DFT results

1. Mg4ScAg (P4/mmm): DFT-HSE06 formation energy per atom -0.09 eV per atom
2. W3Mo3Al2 (R32): DFT-PBEsol formation energy per atom -0.16 eV per atom
3. Hf2AgIn (P4/mmm): WC formation energy per atom -0.13 eV per atom
4. monoclinic Li2SiTe3 (Cc): DFT (LDA) (remark: doubtful: it includes the strain energy of another functional's geometry) formation energy per atom -0.50 eV per atom
5. orthorhombic TiRu2PtAl2 (Cmmm): DFT-PBEsol formation energy per atom -0.87 eV per atom
6. Ti3Ga (Pm-3n): DFT-r2SCAN formation energy per atom -0.34 eV per atom
7. orthorhombic Sr3Zn4 (Immm): PET-OMAD-S (machine-learned potential) formation energy per atom -0.18 eV per atom
8. monoclinic BiSb3S4Se2 (Cm): rVV10 formation energy per atom -0.37 eV per atom
9. rhombohedral ScMgAlO4 (R3m): DFT-r2SCAN formation energy per atom -3.38 eV per atom
10. cubic Na2SrOsO6 (Fm-3m): DFT-r2SCAN formation energy per atom -1.66 eV per atom
11. KTaO3 (R-3): revTPSS (remark: doubtful: it includes the strain energy of another functional's geometry) formation energy per atom -2.59 eV per atom [measured: KTaO3 (perovskite, Pm-3m): formation enthalpy -1408 kJ/mol, or -2.919 eV/atom (powder, calorimetry)]
12. tetragonal RuRh2Pt (I-4m2): TPSS (remark: doubtful: it includes the strain energy of another functional's geometry) formation energy per atom 0.01 eV per atom
13. orthorhombic NbTi (Cmmm): PET-MAD-S 1.6 (machine-learned potential) (remark: doubtful: it relaxed to a cell whose proportions differ from the given one's by over 8%) formation energy per atom 0.06 eV per atom
14. tetragonal HfIr2In (I4/mmm): OFR2 formation energy per atom -0.73 eV per atom
15. trigonal Mg3Hg3S4Te2 (P3m1): DFT-PBEsol formation energy per atom -0.59 eV per atom
16. orthorhombic Zr2Zn2Al3In (Fmmm): DFT-PBEsol formation energy per atom -0.43 eV per atom
17. orthorhombic Na2CdCl4 (Cmmm): DFT-PBEsol formation energy per atom -1.54 eV per atom
18. BaLaAuO4 (I4mm): RPA@r²SCAN formation energy per atom -2.02 eV per atom
19. Zr2AuZn (I4/mmm): DFT (LDA) formation energy per atom -0.45 eV per atom
20. hexagonal ScAlGe (P-62m): PET-OMat-S (machine-learned potential) formation energy per atom -0.53 eV per atom
21. hexagonal Zr6BSi2 (P-62m): OFR2 formation energy per atom -0.65 eV per atom
22. Nb2WTiC4 (Cm): DFT-PBEsol formation energy per atom -0.20 eV per atom
23. RbLi2BiBrCl5 (P1): DFT-r2SCAN formation energy per atom -1.73 eV per atom
24. orthorhombic Ti3VCN3 (Pmm2): DFT-r2SCAN formation energy per atom -1.58 eV per atom